DFT results

PBEsol+SOC gives ClCuLaO7Sb2 (space group No. 123) (at 3 GPa) (remark: doubtful: the average over energy may be far from the value at the Fermi level itself, and can even change the other way) a D(E) averaged from about 0.4 eV below to about 0.4 eV above EF of 0.438 states/eV per atom.
DFT-PBEsol predicts that BeZnTe2 (space group Pm) (Pm order with 58% unlike pairs) has a hole conductivity effective mass (directional harmonic mean) of 0.342 m0 and a ΔE relative to the Pna21 configuration of 9.082 meV atom⁻¹.
r²SCAN+rVV10 gives OV2 (space group No. 164) a D(E) averaged from about 0.2 eV below to about 0.2 eV above EF of 0.649 states/eV per atom and an average electron speed at the Fermi level of 2.604 10⁵ m/s.
DFT-HSE06 gives AgMnTe2 (space group No. 160) (remark: not the ground state) a maximum local spin moment of 4.238 Bohr magnetons.
DFT-PBEsol predicts that F2OTh (space group No. 59) has a hole conductivity effective mass (directional harmonic mean) of 0.973 m0.
DFT (LDA) gives Pd3In (space group Pm-3m) (+0.8% uniaxial strain along [111]) a computed energy gap of 0.00 eV.
MACE-MPA-0 (machine-learned potential) predicts that Hg2Cd3S3Se2 (space group Imm2) has an E_form of -0.44 eV/atom.
DFT-r2SCAN gives CoCu3Pt4 (space group No. 123) a density ρ of 15.85 g/cc, a mean nearest-neighbour (NN) spacing of 2.633 Å, a lattice parameter a of 2.740 Å, a c-axis length of 14.37 Å and a mean distance d_avg of the 14 nearest atoms from the Pt site of 2.806 Å.
DFT-PBEsol gives CrPb4S2Te3 (space group No. 107) a density ρ of 7.699 g/cc, a mean nearest-neighbour (NN) spacing of 2.838 Å, a lattice parameter a of 4.309 Å, a c-axis length of 30.85 Å and a mean distance d_avg of the 6 nearest atoms from the Cr site of 2.907 Å.
rVV10 gives C6H12As2O8 (space group P-1) a bulk modulus B of 13 GPa.
AM05 predicts that CdLi2SiTe4 (space group No. 121) has a min. optical phonon freq. at Γ (imag. as negative) of 41.06 cm^-1.
DFT-r2SCAN predicts that Cd2Pb3S3Te2 (space group No. 160) (+1.5% uniaxial strain along [1-100]) has a CBM effective mass of 0.23 m0.
PBEsol+DMFT gives AgCrP2S6 (space group No. 13) (remark: not the ground state) a largest local d moment surviving at long times in the paramagnet of 3.143 Bohr magnetons and a maximum instantaneous local moment of a d shell of 3.350 Bohr magnetons.
In experiments on LuNbO4 (C2/c), a = 6.981, b = 10.827, c = 5.041 Å (single crystal, single-crystal X-ray diffraction, on the paper's own axes). DFT-HSE06 predicts that fergusonite LuNbO4 (space group C2/c) (-2% uniaxial strain along [010]) has a lattice parameter a of 7.014 Å, a b-axis length of 10.64 Å, a c-axis length of 5.062 Å, a density ρ of 7.823 g/cc, a mean nearest-neighbour (NN) spacing of 1.939 Å and a shortest bond length from O to its first coordination sphere of 1.842 Å.
DFT-PBEsol gives NiSiV (space group No. 62) (+1.5% shear strain between [001] and [100]) a D(E) averaged from about 0.4 eV below to about 0.4 eV above EF of 0.797 states/eV per atom, an E(ε) − E(0) of 0.850 meV atom⁻¹ and a τ of 1.534 GPa.
DFT-r2SCAN predicts that BFe6Ge2 (space group No. 189) has an E_form of -0.10 eV/atom.